Calculated properties

## cubic BN (space group F4̄3m, #216), (001) biaxial strain, ε = +0.5%
DFT-PBEsol results
bulk modulus B: 375 GPa
experiment: unstrained BN (cubic, F-43m): bulk modulus 387 GPa

## hexagonal MgZnO₂ (space group P6̄m2, #187), (0001) biaxial strain, ε = +2%
HSE06@PBE results
calculated E_g: 2.83 eV
experiment: MgZnO2 (alloy, P63mc): band gap 4.5 eV (film)

## ZnO, at 6 GPa
DFT-PBE results
volume per atom: 11.9 Å³/atom
experiment: ZnO (P63mc) at ambient pressure: volume 11.90 Å³/atom (293 K, diffraction)

## Al3P2As (space group I-4m2)
DFT-PBEsol results
calculated E_g: 1.35 eV